Task: estimate the GGA-PBEsol result for cubic HfPtSi in F-43m, no. 216.
Answer: volume per atom 18.3 Å3/atom
Experimentally, HfPtSi (Pnma) has a volume of 15.91 Å³/atom (diffraction).